First-principles data

According to PBE, Co2Be [I4/mcm] has a largest site-resolved magnetic moment of 1.39 Bohr magnetons, a μ0M of 1.06 T, a magnitude of the spin polarisation of the Fermi-level density of states of 59 % and an energy gain of the FM state over the most stable alternative spin configuration of 72 meV per magnetic atom. According to PBE, KCo2S2 [I4/mmm, tetragonal] has a largest site-resolved magnetic moment of 0.83 Bohr magnetons, a μ0M of 0.25 T, a magnitude of the spin polarisation of the Fermi-level density of states of 49 % and an energy gain of the FM state over the most stable alternative spin configuration of 7 meV per magnetic atom. At the r²SCAN+U level, LaFeMoO6 [C2/m] shows a largest site-resolved magnetic moment of 3.98 Bohr magnetons, a μ0M of 0.00 T and an energy gain of the FM state over the most stable alternative spin configuration of -12 meV per magnetic atom. According to r2SCAN, Tl2Mn(TeO3)2 [R-3m] has a largest site-resolved magnetic moment of 4.24 Bohr magnetons, a μ0M of 0.00 T and an energy gain of the FM state over the most stable alternative spin configuration of -10 meV per magnetic atom. According to r²SCAN+U, HgNiF5 [C2/m, monoclinic] has a largest site-resolved magnetic moment of 0.92 Bohr magnetons, a μ0M of 0.00 T and an energy gain of the FM state over the most stable alternative spin configuration of -61 meV per magnetic atom. At the r2SCAN level, NaEuAs [P-62m, hexagonal] shows a largest site-resolved magnetic moment of 6.90 Bohr magnetons, a μ0M of 1.05 T, a magnitude of the spin polarisation of the Fermi-level density of states of 100 % and an energy gain of the FM state over the most stable alternative spin configuration of 3 meV per magnetic atom. At the r2SCAN level, RbCrF4 [P4/mbm, tetragonal] shows a largest site-resolved magnetic moment of 2.36 Bohr magnetons, a μ0M of 0.00 T and an energy gain of the FM state over the most stable alternative spin configuration of -12 meV per magnetic atom. According to r2SCAN, CuMnF6 [P-1, triclinic] has a largest site-resolved magnetic moment of 2.43 Bohr magnetons and a μ0M of 0.25 T. Measurements on MgMnGe (P4/nmm) find an ordered moment of 2.9 μB (powder, for Mn, 2 K, neutron diffraction). According to r2SCAN, MgMnGe [F-43m] has a largest site-resolved magnetic moment of 4.13 Bohr magnetons, a μ0M of 0.00 T and an energy gain of the FM state over the most stable alternative spin configuration of -128 meV per magnetic atom. According to r2SCAN, CoF4 [Cmc2_1, orthorhombic] has a largest site-resolved magnetic moment of 3.13 Bohr magnetons, a μ0M of 0.68 T and an energy gain of the FM state over the most stable alternative spin configuration of 0.0 meV per magnetic atom. According to r2SCAN, Ba2CuPdO4 [C2/m, monoclinic] has a largest site-resolved magnetic moment of 0.55 Bohr magnetons, a μ0M of 0.00 T and an energy gain of the FM state over the most stable alternative spin configuration of -44.7 meV per magnetic atom. According to r2SCAN, USi2B2 [C2/m, monoclinic] has a largest site-resolved magnetic moment of 1.56 Bohr magnetons, a μ0M of 0.00 T, a magnitude of the spin polarisation of the Fermi-level density of states of 0.0 % and an energy gain of the FM state over the most stable alternative spin configuration of -111.4 meV per magnetic atom.